Computed values

r2SCAN run on orthorhombic Pt₃NdSi₂ [Imma] finished: volume per atom = 17 Å^3/atom
r2SCAN+U run on orthorhombic VCr₂MnO₈ [Imm2] finished: volume per atom = 10 Å^3/atom
r2SCAN+U run on rhombohedral AlU₃O₁₂H₆ [R-3] finished: volume per atom = 11 Å^3/atom
LAK run on rhombohedral SrLi₂Na₂P₂ [R-3m] finished: volume per atom = 21 Å^3/atom
r2SCAN run on tetragonal Hg₄F₉ [P-42m] finished: volume per atom = 13 Å^3/atom
r2SCAN run on KFeO2 [Pna21] finished: volume per atom = 16 Å^3/atom [observed: KFeO2 (Pbca): volume 15.55 Å³/atom (diffraction)]
r2SCAN+D4 run on H2SO4 [P21/c] finished: volume per atom = 10 Å^3/atom [observed: H2SO4 (C2/c): volume 11.15 Å³/atom (diffraction)]
r2SCAN+U run on trigonal VHgRb₂Cl₆ [P-3m1] finished: volume per atom = 29 Å^3/atom
r2SCAN+D4 run on triclinic Hg₂OCl [P-1] finished: volume per atom = 24 Å^3/atom [observed: Hg2OCl (C2/c): volume 20.11 Å³/atom (diffraction)]
PBE run on monoclinic ZnS₂O₇ [P2₁] finished: volume per atom = 14 Å^3/atom
r2SCAN+rVV10 run on rhombohedral InCu₂NaI₆ [R3] finished: volume per atom = 33 Å^3/atom
r2SCAN+rVV10 run on tetragonal Fe₂TiNa₄As₄ [I-42m] finished: volume per atom = 21 Å^3/atom